Calculated properties

DFT-r2SCAN gives Mg2La3AlO8 (Amm2) a formation energy per atom of -3.12 eV/atom. DFT-PBEsol predicts that Mg₂NiGaO₆ (R3) has a mean atomic volume of 9.6 Å^3/atom. r²SCAN+rVV10 gives D022 vanadium trialuminide a mean atomic volume of 14.4 Å^3/atom. DFT-HSE06 predicts that Cd₃Be₂STe₄ (Cm) has a mean atomic volume of 27.5 Å^3/atom. DFT-HSE06 gives Hf6AlGaN (P3m1) a formation energy per atom of -0.59 eV/atom. PET-OMat-S (machine-learned potential) gives CeFe₃B₂ (P6/mmm) a B0 of 198 GPa. vdW-DF3-opt1 gives tin monosulfide (SnS) (Imm2) (+1% axial strain in the [001] direction) a mean atomic volume of 24.3 Å^3/atom. When unstrained SnS (Pnma) is measured, the volume is 24.31 Å³/atom (diffraction). DFT (LDA) predicts that MgHg3S2Se2 (R3m) (+2% biaxial strain in the (0001) plane) has a mean atomic volume of 26.1 Å^3/atom. DFT-r2SCAN predicts that UTcC2 (Pnma) (+4.5% shear strain between [001] and [100]) has a ⟨dNN⟩ of 2.165 Å, a smallest first-neighbour distance of uranium of 2.343 Å and a largest U–ligand distance in the first coordination shell of 2.521 Å. PET-OMat-S+D3(BJ) (machine-learned potential) predicts that AgCuIn₂Te₄ (I4̄2m) has a lowest q = 0 optical phonon frequency ν_opt (minus sign if imaginary) of 30.03 cm^-1. r²SCAN+SOC predicts that Zr₂GeC MAX phase has a DOS near EF (about ±0.2 eV) of 0.372 states/eV per atom. DFT-HSE06 predicts that Pb₂TiO₄ (I4/mmm) (9 GPa) has a theoretical VBM–CBM gap of 2.29 eV.